DFT results

Crystal; Space group; System; experimental value; Functional; Result
ordered Zr0.5Ti0.5Zn2; F-43m; under biaxial strain of +2.25% in the (001) plane; -; r2SCAN; wavenumber of the lowest-lying optical phonon at the Brillouin zone centre (negative if imaginary) 101.5 cm-1
In3NAsSb; P3m1; -; -; HSE06; density of states within about 0.2 eV of the Fermi energy 0.142 states/eV per atom
β-gallium monosulfide; P63/mmc; [0001] axis strained uniaxially by -0.75%; unstrained GaS (P63/mmc): volume 21.57 Å³/atom (diffraction); rev-vdW-DF2; mean atomic volume 21.5 Å^3/atom
BaO3; Aea2; -; -; r2SCAN; d_max from Ba to its first coordination shell 2.991 Å